1. HfOs in Pm-3m, (110) surface, 4.6 Å film: PW91 calculated band gap 0.00 eV
2. gamma-Ge3N4 in Fd-3m: mBJ calculated band gap 3.30 eV
3. Sb2Te3 in Pnma: PBE+D3(BJ) calculated band gap 0.35 eV; vs lab value: Sb2Te3 (R-3m): band gap 0.28 eV
4. E-phase TiNiSi, (100) surface plane, thickness t = 12.2 Å: PBE calculated band gap 0.00 eV
5. low cristobalite (SiO2), (001) surface plane, thickness t = 10.3 Å: HSE06@PBE calculated band gap 5.71 eV; vs lab value: bulk SiO2 (phase not stated): band gap 9.0 eV (indirect)
6. α-HAlO2, (010) surface plane, thickness t = 7.1 Å: LDA calculated band gap 3.87 eV
7. TiNbGe2 in Cmmm, (010) surface plane, thickness t = 4.7 Å: PBEsol calculated band gap 0.00 eV
8. zinc-blende CdS in F-43m: r²SCANh calculated band gap 2.15 eV; vs lab value: band gap 2.42 eV (sphalerite, 298 K)
9. alpha-Fe, (110) surface plane, thickness t = 11.8 Å: PBEsol calculated band gap 0.00 eV; vs lab value: bulk Fe (Im-3m): band gap 0 eV (a metal, no gap)
10. YAlO3 in R-3c: HSE06@PBE calculated band gap 7.09 eV
11. Au in Im-3m, (110) surface, 9.2 Å film: optB88-vdW calculated band gap 0.00 eV; vs lab value: bulk Au (phase not stated): band gap 0 eV (a metal, no gap)
12. ZrPtGe in F-43m: HSE06 calculated band gap 1.63 eV
13. BaTe, thin film exposing the (110) face, thickness ≈ 10 Å: PW91 calculated band gap 1.52 eV
14. MnCu in R-3m, (10-10) surface plane, thickness t = 4.2 Å: PBEsol (remark: doubtful) calculated band gap 0.00 eV
15. AlB2N3 in Imm2: PBE calculated band gap 3.03 eV
16. ScInN2 in R-3m, (10-10) surface plane, thickness t = 5.6 Å: PBE calculated band gap 0.00 eV
17. CdZnSe2 in P-4m2: PBE0@PBE calculated band gap 2.23 eV; vs lab value: CdZnSe2 (alloy, F-43m): band gap 2.1 eV (experimental value quoted from Adachi's 2009 compilation)
18. SiGe in R3m, (11-20) surface plane, 9.9 Å layer with hydrogen surface passivation: PBE calculated band gap 1.00 eV; vs lab value: Si0.5Ge0.5 (alloy, amorphous): optical gap 1.43 eV (film, hydrogenated a-Si,Ge:H, about 50 at.% Ge, magnetron sputtered, Tauc plot)
19. chalcopyrite AgInSe2 in I-42d, (110) surface, 10.9 Å film: HSEsol calculated band gap 1.80 eV; vs lab value: bulk AgInSe2 (I-42d): band gap 1.18 eV
20. Ti3WCu4 in I4mm: vdW-DF-cx calculated band gap 0.00 eV
21. LiC in Immm, (010) surface plane, thickness t = 12.0 Å: PBEsol calculated band gap 2.61 eV
22. Hg3B2O6 in R-3c: HSE06@PBE calculated band gap 3.73 eV
23. InAl2N2P in P3m1, (11-20) surface, 6.9 Å film: AM05 calculated band gap 0.60 eV
24. TaWN2 in Pmc2_1, (010) surface plane, thickness t = 11.7 Å: PBE calculated band gap 0.00 eV
25. In3Ga5Al2Sb10 in Pm: PBE calculated band gap 0.00 eV
26. thortveitite-type Cd2As2O7, (110) surface plane, thickness t = 5.6 Å: PBE calculated band gap 1.91 eV
27. AlBN2 in Pmc21, (010) surface, 15.1 Å film: HSE06 calculated band gap 3.31 eV
28. Sn2Pt2S7Se in Cm, sheet, 2 layers: HSE06@PBE calculated band gap 2.07 eV
29. SrC2N2S2 in C2/c: PBE0 calculated band gap 5.65 eV
30. ScInGa2B4N8 in C2: HSE06 calculated band gap 3.69 eV
31. Hf3ZrSe8 in C2/m: PBE0@PBE calculated band gap 1.86 eV
32. NaFeO2 in R-3m, (11-20) surface plane, thickness t = 5.7 Å: LDA calculated band gap 0.00 eV